DFT results

| compound | symmetry | case | method | result | observed |
|---|---|---|---|---|---|
| GaInN$_2$ | #156 | +2% biaxial strain in the (10-10) plane | HSE06@PBE | theoretical band gap 1.03 eV | In0.5Ga0.5N (alloy, wurtzite, P63mc): band gap 1.75 eV (film, 295 K, optical absorption) |
| Li$_3$As | #194 | - | DFT (PBEsol) | E$_{form}$ -0.73 eV per atom | formation enthalpy -0.881 eV/atom |
| L10 GaMn | - | +1% biaxial strain in the (001) plane | DFT (PBEsol) | net magnetization 1.20 μB/atom | - |
| wurtzite ZnO | - | - | DFT-LDA | V/N 11.4 Å³ per atom | volume 11.90 Å³/atom (298 K, diffraction) |